Al₃B₅N₅P₃ in Cm, nanosheet, 2 layers by HSEsol (remark: doubtful: the cell may not be fully relaxed) => calculated smallest direct gap 2.761 eV
ordered Mg₀.₅Cd₀.₅S, slab model of the (010) surface, about 13 Å thick by PBEsol => calculated smallest direct gap 1.225 eV
Ba₃SnCl₂(001) surface in Immm, 13.7 Å film by r²SCAN => calculated smallest direct gap 0.399 eV
chalcopyrite zinc tin nitride(110) surface, 5.0 Å film by r²SCAN => calculated smallest direct gap 0.769 eV
KHg₂AlS₄(001) surface in I222, 12.7 Å film by HSEsol+SOC => calculated smallest direct gap 2.896 eV
HfTiSnS₆ in R3, nanosheet, 2 layers by rVV10 (remark: doubtful: the cells may differ in a second way, such as a distortion that only some of them made, so their differences needn't come from the stated change) => calculated smallest direct gap 0.875 eV
NaAg₂Cl₃ in I4/mmm by HSE06 => calculated smallest direct gap 4.379 eV
TiFeIrGa in F4̄3m by r²SCAN => calculated smallest direct gap 0.303 eV
zinc metasilicate(112̄0) surface in R3m, 6.3 Å film by optPBE-vdW => calculated smallest direct gap 2.866 eV
aluminum chloride oxide in Pca2₁, nanosheet, 1 layer by rVV10 => calculated smallest direct gap 4.113 eV
InSbSe₂(101̄0) surface in R3̄m, 12.0 Å film by r²SCAN => calculated smallest direct gap 0.531 eV
LaYSc₂O₆(110) surface in Pmn2₁, 9.3 Å film by HSE06 => calculated smallest direct gap 4.494 eV
HfSn2Se6 in P-31m by HSE12s => calculated smallest direct gap 1.294 eV
Ga₃NAsSb(100) surface in Imm2, 11.2 Å film by HSE06 (remark: doubtful: the gap is so narrow that the bands may be crossed or inverted) => calculated smallest direct gap 0.207 eV
ordered InTe₀.₅Se₀.₅ in P3̄m1, nanosheet, 1 layer by HSE06+D3 => calculated smallest direct gap 1.927 eV, direction-averaged hole mass m_h (harmonic mean) 0.238 m_0
RaCa₂As₂(112̄0) surface in P3̄m1, 7.3 Å film by r²SCAN => calculated smallest direct gap 1.046 eV
potassium hexafluoroarsenate(V) in C2/m, (010) face, 7.7 Å film by HISS => calculated smallest direct gap 9.732 eV
ZrSi₂O₆(001) surface in C2/c, 7.6 Å film by HSE06 => calculated smallest direct gap 5.309 eV
ordered Ga₀.₅Al₀.₅As₀.₅Sb₀.₅(010) surface in Pmm2, 10.5 Å film by HSE06 => calculated smallest direct gap 1.597 eV
CdHg₂S₃ in I4̄m2 by HSE06 => calculated smallest direct gap 0.901 eV
CsH₂N(110) surface in P2₁/m, 9.6 Å film by SCAN => calculated smallest direct gap 2.259 eV
YSO in Cmce by HISS+SOC => calculated smallest direct gap 3.653 eV, direction-averaged hole mass m_h (harmonic mean) 0.550 m_0
Cs₂TeI₄(101) surface in I4/mmm, 19.3 Å film by PBEsol+D3(BJ) => calculated smallest direct gap 1.651 eV
CdHg₂SSe₂ in Cmc2₁ by HISS => calculated smallest direct gap 0.974 eV, direction-averaged hole mass m_h (harmonic mean) 0.214 m_0
Pb₂HgF₆ in Immm by r2SCAN+rVV10 => calculated smallest direct gap 3.362 eV
ZrNH in F-43m, (110) surface, 3.5 Å film by HSE06 => calculated smallest direct gap 3.901 eV
ordered InP₀.₅As₀.₅(100) surface in Pca2₁, 10.9 Å film by r2SCAN+SOC => calculated smallest direct gap 0.791 eV
InGa2As2Sb in I-4m2, (100) surface, 6.3 Å film by HSE12 => calculated smallest direct gap 1.217 eV
Ga₂AlN₃(110) surface in C222₁, 12.7 Å film by HSE06 => calculated smallest direct gap 0.918 eV [experiment: Ga2AlN3 (alloy, P63mc): band gap = 4.09 eV (film, photoluminescence peak)]
ordered In₀.₅Ga₀.₅S₀.₂₅Te₀.₇₅(112̄0) surface in R3m, 4.1 Å film by HISS => calculated smallest direct gap 1.216 eV
ordered Ga₀.₆Al₀.₄P(010) surface in Imm2, 9.6 Å film by HSEsol => calculated smallest direct gap 2.149 eV
PtTeSe₄ in C2/m, nanosheet, 1 layer by r2SCAN+D3(BJ) => calculated smallest direct gap 0.735 eV